| crystal | space group | system | theory | remark | result | experimental value |
|---|---|---|---|---|---|---|
| TaHfSi | #46 | - | SevenNet-l3i5 (machine-learned potential) | - | lowest optical phonon frequency at Γ (imaginary shown as negative) 75.86 cm^-1 | - |
| AuAg3 | Pmmn | (001) surface, 14.9 Å film | PBEsol | - | surface formation energy 1.02 J/m^2 | - |
| AlIn2N2P | #8 | V_In[0] (site 3 of 4), supercell of 36 atoms | r²SCAN | doubtful | total spin magnetic moment of the cell 0.332 Bohr magnetons; highest spin moment of any atom 0.102 Bohr magnetons | - |
| ZnHgSeSO8 | #6 | - | PW91 | - | effective mass of electrons 0.38 mₑ | - |
| WTaSi4 (010) surface | #65 | 4.0 Å thick | PBEsol | - | surface formation energy 2.51 J/m^2 | - |
| c-elemental silicon | - | - | PBEsol | - | VRH shear modulus G 61.60 GPa; Hill Young's modulus EH 151.6 GPa; C11 156.4 GPa; C12 62.42 GPa; C44 73.84 GPa; ν (Hill average) 0.231 | shear modulus 65.97 GPa (298 K, quasi-isotropic), Young's modulus 169 GPa (single crystal, bulk crystal), C11 166 GPa (single crystal, 300 K), C12 65.23 GPa (diamond cubic, single crystal), C44 79.6 GPa (cubic, single crystal, 298 K), Poisson's ratio 0.28 (298 K) |
| NiSi2 | Fm-3m | In substituting for Si, 1 in 16 | LDA | - | DOS within ~0.4 eV of EF 0.278 states/eV per atom | - |
| ferroelectric orthorhombic zirconium(IV) oxide (100) surface | - | 10.5 Å thick | PBE | - | EA 3.73 eV | ZrO2 (phase not stated): electron affinity 2.4 eV |
| YTaO4 (yttrium orthotantalate) | #4 | - | PBE | - | volume 12.2 Å³ per atom | YTaO4 (P2/c): volume 12.21 Å³/atom (diffraction) |
| In5As3Sb2 | #8 | V_As[0] (site 3 of 3), relative to the pure elements, supercell of 30 atoms | MACE-MPA-0+D3(BJ) (machine-learned potential) | - | ΔEf 1.54 eV | - |
| BiSbSe2Te | #12 | - | PET-OMAD-S+D3(BJ) (machine-learned potential) | without LO-TO splitting | highest optical phonon frequency at Γ 178 cm^-1 | BiSbSe2Te (alloy, R-3m): highest zone-centre phonon 186.6 cm⁻¹ (5 K, Raman) |
| NiTiGe (100) surface | #62 | 12.4 Å thick | PBE | doubtful: it includes the strain energy of another functional's geometry | surface formation energy 2.35 J/m^2 | - |
| TiMo3S6Se2 | Cm | - | PET-MAD-S 1.6+D3(BJ) (machine-learned potential) | - | incompressibility 42 GPa | - |
| GeBi2Te4 | #160 | free-standing 2D crystal, number of layers: 2 | rSCAN | doubtful | EA 4.23 eV | - |
| BiAlO3 (11-20) surface | #148 | 10.1 Å thick | PBE+D3(BJ) | - | calculated band-gap energy 2.49 eV | - |
| Cd2AsBr | R3m | sheet, 1 layer | PET-OMat-S+D3(BJ) (machine-learned potential) | - | energy of cleavage 0.27 J/m^2 | - |
| zinc-blende indium mononitride (110) surface | - | 7.1 Å thick | r²SCAN | - | EA 4.61 eV | InN (P63mc): electron affinity 5.8 eV (approximate) |
| Mo2HfWSe8 | #25 | - | MACE-MPA-0 (machine-learned potential) | doubtful: it includes the strain energy of another functional's geometry | WMo3Se8–WHf3Se8 mixing energy (Pmm2 endmembers as reference) 38.54 meV atom⁻¹ | - |
| Al2PtRh (110) surface | #123 | 11.0 Å thick | r²SCAN | doubtful: it includes the strain energy of another functional's geometry | surface formation energy 1.34 J/m^2 | - |
| thortveitite (scandium pyrosilicate) | #12 | (110) facet, 15.4 Å thick | rigid-ion Morse (force field) | - | surface formation energy 1.17 J/m^2 | - |
| SrHBr (strontium hydride bromide) | #129 | - | HSE06@PBE | - | calculated max. energy gap near EF 4.904 eV; calculated electronic gap between occupied and empty levels 4.904 eV | - |
| SnSi2Ge3 | P1 | In substituting for Sn (site 2 of 2), 1 in 4 | MACE-MPA-0 (machine-learned potential) | - | ΔE_sub 0.27 eV | - |
| CuBS2 | I-42d | (110) surface, 3.6 Å film | PBE+U | doubtful: it includes the strain energy of another functional's geometry | surface formation energy 0.15 J/m^2 | - |
| rock-salt TiN | Fm-3m | - | PBEsol | - | DOS within ~0.4 eV of EF 0.395 states/eV per atom | - |
| Ga5AlN6 | P31m | (10-10) surface, 14.3 Å film | MACE-MPA-0 (machine-learned potential) | - | surface formation energy 1.58 J/m^2 | - |
| γ-InSe | R3m | Cd substituting for In (site 1 of 2), 1 in 14 | SevenNet-l3i5+D3(BJ) (machine-learned potential) | - | ΔE_sub 0.44 eV | - |
| Cs2PtI6 (cesium hexaiodoplatinate(IV)) | #225 | Al_Pt, substituted fraction x = 1/4 | r²SCAN | - | lattice parameter a 11.55 Å; ⟨dNN⟩ (dopant site, 6-fold coordination) 2.778 Å; relative change in volume per atom -0.574 % | - |
| LuF3 (lutetium(III) fluoride) | #165 | (0001) facet, 10.3 Å thick | optB88-vdW | doubtful: it includes the strain energy of another functional's geometry | surface formation energy 0.74 J/m^2 | - |
| MgGeO3 | P1 | neutral O vacancy (site 3 of 6), 30-atom cell, from the pure elements | SevenNet-0 (machine-learned potential) | - | ΔEf 3.67 eV | - |
| wakefieldite (yttrium vanadate) | - | (110) facet, 10.1 Å thick | RPBE | - | calculated smallest direct gap 2.814 eV | bulk YVO4 (I41/amd): optical gap 4.0 eV (absorption edge, approximate) |
| Ta2Se | #129 | - | MACE-MPA-0 (machine-learned potential) | - | formation energy from the elements -0.45 eV atom⁻¹ | - |
| Ga3In2As3Sb2 | #8 | Ga_Sb[0] (next to 3 Ga and 1 In), relative to the pure elements, supercell of 30 atoms | LAK | doubtful: it includes the strain energy of another functional's geometry | ΔEf 1.20 eV | - |